Simulation summary

formula  space group  case  method  computed band gap [eV]  experimental value
SnGeSSe3  No. 156  +2% uniaxial deformation along [1-100]  HSE06  0.6  -
HfSnSi2O8  No. 119  -  HSE06@PBE  4.4  -
CaCdPb  No. 189  -  LDA  0.0  -
Cu3Se2  No. 113  -  PBE  0.0  -
fluorite-type strontium chloride  No. 225  -  HSE06@PBE  6.7  band gap = 7.5 eV (Cl K and L2)
Al3InP4  No. 215  -0.5% biaxial strain parallel to (001)  HSE06@PBE  2.4  -
antifluorite rubidium sulfide  No. 225  -2% biaxial strain parallel to (001)  HSE06@PBE  2.9  -
yttrium tantalate  No. 115  P = 2.5 GPa  GW (G₀W₀@PBE)  3.7  YTaO4 (phase not stated) at ambient pressure: optical gap = 5.0 eV (luminescence excitation spectrum)